Calculated properties

PBE run on Nb3TiO8 (C2/m), -1.5% biaxial strain in the (001) plane (remark: doubtful) finished: largest local spin magnetic moment μ_spin = 0.057 Bohr magnetons
RPBE run on nickelous oxide (R-3m, no. 166) finished: largest local spin magnetic moment μ_spin = 1.416 Bohr magnetons; vs expt.: ordered moment 2 μB (rhombohedral, for Ni, neutron diffraction)
PBE+U run on europium manganese phosphide (EuMn4P12) (Im-3, no. 204) finished: largest local spin magnetic moment μ_spin = 6.680 Bohr magnetons
PBE+U run on GdAu4Si2 (P42/mmc) finished: largest local spin magnetic moment μ_spin = 6.900 Bohr magnetons
r²SCAN run on barium lanthanum iron oxide (BaLaFe4O7) (P6_3mc, no. 186) finished: largest local spin magnetic moment μ_spin = 3.750 Bohr magnetons
PBE run on lithium cobalt fluoride (LiCoF4) (P2_1/c, no. 14), +1% uniaxial strain along [100] (remark: not the ground state) finished: largest local spin magnetic moment μ_spin = 3.115 Bohr magnetons, ΔE vs. the undeformed cell = 0.069 meV per atom, uniaxial stress σ (positive in tension) = 0.531 GPa; vs expt.: LiCoF4 (P21/c): ordered moment 3.62 μB (for Co, at 2 K, by neutron diffraction, on a powder)
HSE06 run on LaTiTaNbO8 (P2, no. 3) finished: largest local spin magnetic moment μ_spin = 0.896 Bohr magnetons
PBEsol run on CrNbS2O10 (P4, no. 75), +1% uniaxial strain along [100] finished: largest local spin magnetic moment μ_spin = 2.455 Bohr magnetons, ΔE vs. the undeformed cell = 0.539 meV per atom, uniaxial stress σ (positive in tension) = 2.245 GPa
PBEsol run on KCrAs2S7 (C2, no. 5), +0.8% biaxial strain in the (001) plane finished: largest local spin magnetic moment μ_spin = 2.682 Bohr magnetons, ΔE vs. the undeformed cell = 0.509 meV per atom, average in-plane normal stress (+ tensile, − compressive) = 0.476 GPa
r²SCAN run on SiVN2F2 (Pm, no. 6) finished: largest local spin magnetic moment μ_spin = 0.734 Bohr magnetons
PBEsol run on rhombohedral bismuth iron oxide, -1.2% biaxial strain in the (0001) plane finished: largest local spin magnetic moment μ_spin = 3.591 Bohr magnetons, ΔE vs. the undeformed cell = 3.657 meV per atom, average in-plane normal stress (+ tensile, − compressive) = -3.820 GPa; vs expt.: unstrained BiFeO3 (R3c): ordered moment 3.75 μB (for Fe)
PBEsol run on FePb2TaO6 (Fm-3m) (remark: doubtful: the run may have ended in a false, metastable or unconverged electronic or spin state) finished: largest local spin magnetic moment μ_spin = 1.531 Bohr magnetons; vs expt.: FePb2TaO6 (alloy, R3m): ordered moment 3.08 μB (for Fe, 10 K, neutron powder diffraction)
r²SCAN run on BiMnPtO5 (P-1) finished: largest local spin magnetic moment μ_spin = 3.690 Bohr magnetons
PBE+U run on Gd3Ag4Pb4 intermetallic (C2/m, no. 12) finished: largest local spin magnetic moment μ_spin = 6.950 Bohr magnetons
rev-vdW-DF2 run on CrMnP2S6 (C2, no. 5), +0.5% biaxial strain in the (001) plane finished: largest local spin magnetic moment μ_spin = 3.945 Bohr magnetons, ΔE vs. the undeformed cell = 0.364 meV per atom, average in-plane normal stress (+ tensile, − compressive) = 0.753 GPa
PBEsol run on Cs2CuF6 (Fm-3m), -3% biaxial strain in the (001) plane finished: largest local spin magnetic moment μ_spin = 0.445 Bohr magnetons, average in-plane normal stress (+ tensile, − compressive) = -0.533 GPa
PBE+U+D3(BJ) run on β-copper(II) diphosphate, +0.5% biaxial strain in the (100) plane (remark: not the ground state) finished: largest local spin magnetic moment μ_spin = 0.762 Bohr magnetons
PBE+U run on gadolinium titanium fluoride (GdTi2F11) (Ibam, no. 72) finished: largest local spin magnetic moment μ_spin = 6.830 Bohr magnetons
PBE run on iron vanadium carbide (FeV2C2) (Pnnm, no. 58) finished: largest local spin magnetic moment μ_spin = 1.000 Bohr magnetons
PBE run on paraelectric hexagonal yttrium manganate finished: largest local spin magnetic moment μ_spin = 3.934 Bohr magnetons; vs expt.: YMnO3 (hexagonal YMnO3 type, P63cm): ordered moment 3.5 μB (for Mn, neutron diffraction)
PBE run on Ba7V6Al7 intermetallic (P-3m1, no. 164) finished: largest local spin magnetic moment μ_spin = 0.000 Bohr magnetons
r²SCAN run on manganese tin oxide (Mn2Sn2O7) (Fd-3m, no. 227) finished: largest local spin magnetic moment μ_spin = 4.220 Bohr magnetons
HSEsol run on ordered Ba0.5Sr0.5RuO3 (Imm2, no. 44) finished: largest local spin magnetic moment μ_spin = 1.140 Bohr magnetons
PBE run on lanthanum aluminum iron oxide (La4Al3FeO12) (Im-3m, no. 229), +2.4% biaxial strain in the (001) plane, other dimensions held finished: largest local spin magnetic moment μ_spin = 3.971 Bohr magnetons, ΔE vs. the undeformed cell = 1.420 meV per atom, average in-plane normal stress (+ tensile, − compressive) = 5.369 GPa
PBEsol run on Sr2TiMnO6 (P4/mmm), +2.4% uniaxial strain along [110], other dimensions held (remark: not the ground state) finished: largest local spin magnetic moment μ_spin = 2.341 Bohr magnetons, ΔE vs. the undeformed cell = 6.394 meV per atom, uniaxial stress σ (positive in tension) = 7.543 GPa
PBE run on NiBr2 (R-3m), +0.8% biaxial strain in the (0001) plane finished: largest local spin magnetic moment μ_spin = 1.406 Bohr magnetons; vs expt.: unstrained NiBr2 (R-3m): ordered moment 2 μB (for Ni)
r²SCAN run on Na3CdNi2F9 (P4/mmm) finished: largest local spin magnetic moment μ_spin = 1.770 Bohr magnetons
PBEsol run on CuCrO2 (C2/m), -0.5% biaxial strain in the (001) plane finished: largest local spin magnetic moment μ_spin = 2.646 Bohr magnetons, ΔE vs. the undeformed cell = 0.383 meV per atom, average in-plane normal stress (+ tensile, − compressive) = -0.987 GPa; vs expt.: unstrained CuCrO2 (R-3m): ordered moment 2.8 μB (single crystal, for Cr, 5 K, neutron diffraction)
PBEsol run on lanthanum manganese aluminum oxide (La2MnAlO6) (P4/mmm, no. 123), at 10 GPa (remark: doubtful) finished: largest local spin magnetic moment μ_spin = 2.995 Bohr magnetons
PBE+U run on Sr3MnGe2O9 (C2/c) finished: largest local spin magnetic moment μ_spin = 2.980 Bohr magnetons
r²SCAN run on rubidium iron zinc fluoride (Rb2Fe3ZnF12) (C2/m, no. 12) finished: largest local spin magnetic moment μ_spin = 4.210 Bohr magnetons
r2SCAN+rVV10 run on H4MnO2Br2 (C2/m, no. 12), +2% uniaxial strain along [010] (remark: not the ground state) finished: largest local spin magnetic moment μ_spin = 4.540 Bohr magnetons